First-principles data

formula & space group & case & measured & functional & remark & mean atomic volume [A^3/atom] \\
\hline
Zr6RuRh & I4/mmm & -1.2% biaxial strain in the (001) plane & - & r2SCAN+rVV10 & - & 19.7 \\
tetragonal Sr$_2$Pt$_4$Si$_3$ & I$\bar{4}$m2 & - & - & LAK & - & 20.0 \\
monoclinic WSnS$_4$ & Cm & - & - & vdW-DF-cx & - & 20.4 \\
monoclinic ZrSnTeS$_2$Se & Cm & - & - & r2SCAN+rVV10 & - & 26.9 \\
orthorhombic CsHg$_2$InTe$_4$ & I222 & - & - & PBEsol+D3(BJ) & doubtful: it relaxed to a cell whose proportions differ from the given one's by over 8% & 34.7 \\
antiperovskite Ti$_3$InN & - & -2.4% uniaxial strain parallel to [001] & - & DFT-LDA & - & 14.0 \\
Kr & Fm-3m & at 1.5 GPa & - & HSE06+D3 & - & 39.9 \\
orthorhombic Li2ZnGeS4 & Ama2, No. 40 & - & Li2ZnGeS4 (Pc): volume = 19.84 Å³/atom (296 K, diffraction) & SevenNet-l3i5+D3(BJ) (machine-learned potential) & - & 19.4 \\
HgS & Pm-3m & - & HgS (F-43m): volume = 25.05 Å³/atom (diffraction) & mBEEF & - & 20.6 \\
tetragonal Au$_3$Mg & I4/mmm & - & Au3Mg (Cmcm): volume = 16.92 Å³/atom (diffraction) & HSE06 hybrid DFT & - & 17.4 \\
tetragonal Ba$_2$WCuO$_6$ & I4/mmm & - & Ba2WCuO6 (I4/m): volume = 13.37 Å³/atom (diffraction) & PET-OMat-S (machine-learned potential) & - & 14.1 \\
orthorhombic Co$_3$Cu$_3$Sb$_2$ & Amm2 & - & - & GGA-PBEsol & - & 13.0 \\
monoclinic Cu2CdGeSeS3 & Cm, No. 8 & Cm order with 67% unlike pairs & - & HSE06 hybrid DFT & - & 20.9 \\
BeCd4S5 & I-4 & +1.5% biaxial strain in the (001) plane & - & GGA-PBEsol & - & 22.2 \\
monoclinic Ba$_2$LaIrO$_6$ & C2/m & -1% (001) biaxial strain & - & CHGNet 0.3.0 (machine-learned potential) & - & 16.1 \\
monoclinic Ta$_2$CrFeRu$_2$ & C2/m & +4.5% uniaxial strain parallel to [100] & - & MACE-MPA-0 (machine-learned potential) & - & 14.8 \\
tetragonal Au$_2$Ag$_2$Ga & P4/mbm & - & - & MACE-MPA-0 (machine-learned potential) & - & 19.3 \\
Lu3HfN4 & Cmmm & - & - & PET-OMAD-S (machine-learned potential) & - & 12.3 \\
K2CuAuCl6 & I4/mmm & +1.5% biaxial strain in the (001) plane & - & SevenNet-0 (machine-learned potential) & - & 27.7 \\
tetragonal TiTa$_2$Ge$_2$ & P4/mbm & - & - & PET-OMAD-S (machine-learned potential) & - & 16.0 \\
orthorhombic In$_3$Al$_2$Sb$_2$As$_3$ & Imm2 & +1% (010) biaxial strain & - & GGA-PBEsol & - & 28.8 \\
hexagonal Co$_6$BGa$_2$ & P$\bar{6}$2m & - & - & r2SCAN meta-GGA & doubtful & 10.9 \\
U2BiN2 & I4/mmm & - & volume = 19.37 Å³/atom (diffraction) & MACE-MPA-0 (machine-learned potential) & - & 19.0 \\
trigonal IrNi$_3$Cu$_6$Al$_2$ & P3m1 & - & - & BEEF-vdW & - & 12.4 \\
tetragonal WRu$_3$CoSi$_5$ & P4mm & -1.2% (001) biaxial strain & - & HSE06 hybrid DFT & - & 12.0 \\
tetragonal Ba$_2$AgHg$_4$Sb$_3$ & P$\bar{4}$m2 & - & - & GGA-PBEsol & - & 28.9 \\
orthorhombic TaCo & Pmma & - & - & r2SCAN+rVV10 & - & 13.8 \\
Cu2HgSiSe2Te2 & Fmm2 & - & - & GGA-PBEsol & - & 24.7 \\
hexagonal La & P6$_3$/m & - & La (Fm-3m): volume = 37.03 Å³/atom (diffraction) & MACE-MPA-0 (machine-learned potential) & - & 37.3 \\
hexagonal TiO$_2$ & P6$_3$/mmc & 4 GPa & TiO2 (P42/mnm) at ambient pressure: volume = 10.40 Å³/atom (diffraction) & PBEsol+U & - & 23.9 \\
BaAlGeH & P3m1 & +1% uniaxial strain along [0001] & unstrained BaAlGeH (P3m1): volume = 21.32 Å³/atom (300 K, diffraction) & DFT-LDA & - & 20.2 \\
rhombohedral Zr$_2$OsCo & R$\bar{3}$m & - & - & r2SCAN meta-GGA & not the ground state & 17.2 \\